Calculated properties

- Mg2Cd2SeTe3 [Fmm2], +2.4% biaxial strain in the (001) plane, other dimensions held: PET-OMAD-S+D3(BJ) (machine-learned potential) strain-induced change in total energy 9.621 meV atom⁻¹, mean in-plane stress (negative in compression) 1.989 GPa
- Na3CuCl4 [P-43m]: PBEsol (remark: doubtful: it includes the strain energy of another functional's geometry) E_form -1.40 eV per atom
- W4VN5 [I4/m, No. 87], under 3 GPa pressure: PBEsol spin polarization near the Fermi level 54.36 %
- NiSn4 [Ccce]: PET-OMat-S (machine-learned potential) E_form -0.11 eV per atom
- α-Ga2O3 [R-3c, No. 167], (0001) plane strained biaxially by +1.5%: PET-MAD-S 1.6 (machine-learned potential) strain-induced change in total energy 6.404 meV atom⁻¹, mean in-plane stress (negative in compression) 6.948 GPa
- kawazulite (Bi2SeTe2): r2SCAN+D3(BJ) calculated E_g 0.52 eV; vs experiment: band gap 0.29 eV (maximum of Bi2Te3-Bi2Se3 solid solutions, near this composition)
- HfSnGe2O8 [Cmm2, No. 35], under biaxial strain of +2.25% in the (001) plane, other dimensions fixed: PBEsol mean nearest-neighbor separation 1.944 angstrom, shortest bond length from Ge to its first coordination sphere 1.911 angstrom, first-shell Ge bond distance (max.) 2.013 angstrom
- RhCo [Pm]: r²SCAN electronic density of states near the Fermi level (within about 0.2 eV) 1.073 states/eV per atom, spin polarization near the Fermi level -39.49 %, largest local magnetic moment (spin contribution) 2.073 μ_B
- In4O4SSe [Pmmm, No. 47], (001) plane strained biaxially by +2%: PBEsol (remark: doubtful) electronic density of states near the Fermi level (within about 0.2 eV) 0.029 states/eV per atom, strain-induced change in total energy 8.026 meV atom⁻¹
- zincite (ZnO), uniaxially strained by +1.5% along [11-20]: PBEsol average volume per atom 11.8 Å³ per atom; vs experiment: unstrained ZnO (P63mc): volume 11.90 Å³/atom (293 K, diffraction)
- AlTaO4 [Cmmm], +1% biaxial strain in the (100) plane: PBEsol average volume per atom 10.5 Å³ per atom; vs experiment: unstrained AlTaO4 (C2/m): volume 11.73 Å³/atom (diffraction)
- MnNiSe2 [R-3m, No. 166]: optB88-vdW (remark: doubtful) net magnetic moment μ 0.76 μB per atom
- C54 TiGe2: PBE electronic density of states near the Fermi level (within about 0.2 eV) 0.371 states/eV per atom
- Al2InGaO6 [R3]: BLYP+D3 (remark: doubtful) directionally averaged hole effective mass (harmonic mean) 2.272 mₑ
- YSn2 [Cmce, No. 64], using the YPb2 cell parameters: PBEsol mean nearest-neighbor separation 3.153 angstrom, mean radius of the first coordination shell around the tin site 3.404 angstrom
- In2AlAs3 [P3m1]: PET-OMat-S (machine-learned potential) B_0 53 GPa
- η-Hf3N2 [R-3m, No. 166]: PBEsol electronic density of states near the Fermi level (within about 0.2 eV) 0.319 states/eV per atom
- β-HgS [F-43m]: LDA E_form -0.36 eV per atom; vs experiment: formation enthalpy -53.56 kJ/mol, or -0.2776 eV/atom (black, 298 K)
- WHfS2Se2 [P3m1, No. 156]: r2SCAN+D3(BJ) mass density 7.641 g/cc, mean nearest-neighbor separation 2.518 angstrom, lattice parameter a 3.404 angstrom, cell length c 12.66 angstrom, average distance from the Hf site to its 6 nearest neighbors 2.568 angstrom
- SrTiO3 [P4mm, No. 99], under 10 GPa pressure: PBEsol average volume per atom 11.3 Å³ per atom; vs experiment: SrTiO3 (Pm-3m) at ambient pressure: volume 11.85 Å³/atom (diffraction)
- SnGeSe4, sheet: revPBE ionization energy 5.72 eV
- LaAu [Cmcm, No. 63], (001) plane strained biaxially by +1%: PET-OMat-S (machine-learned potential) (remark: without LO-TO splitting) highest Γ-point phonon frequency 108 cm⁻¹
- LaYO3 [P3m1]: PBE average volume per atom 15.2 Å³ per atom
- MgZn6O7 [R3m, No. 160], (0001) plane strained biaxially by +3%: PBEsol lattice parameter a 3.324 angstrom, cell length c 53.82 angstrom, mass density 5.114 g/cc, mean nearest-neighbor separation 1.987 angstrom, shortest bond length from Mg to its first coordination sphere 1.988 angstrom, first-shell Mg bond distance (max.) 1.998 angstrom